DFT results

crystal  space group  system  experiment  functional  calculated energy gap [eV]
TiIrGe  P-6m2, No. 187  uniaxial [0001] strain of -1.5%  unstrained TiIrGe (Pnma): band gap = 0 eV (a metal, no gap)  r2SCAN+SOC  0.00
SrZn2O3  Immm, No. 71  -4.5% equibiaxial strain in (001)  -  RS-DDH  3.23
CdZn2PBr3  Pm  -  -  r2SCAN  2.08
NaLiSeO4  I-4, No. 82  -  -  SCAN0  7.39
CsMgBi  P4/nmm, No. 129  -  -  PBEsol  0.56
TaNbNi2  P4/mmm, No. 123  lattice parameters set to TaNbRu2 values  -  rSCAN  0.00
In2Al2P3As  Fmm2, No. 42  -  -  rev-vdW-DF2  1.16
Ir2Pt  Immm  -  -  AM05  0.00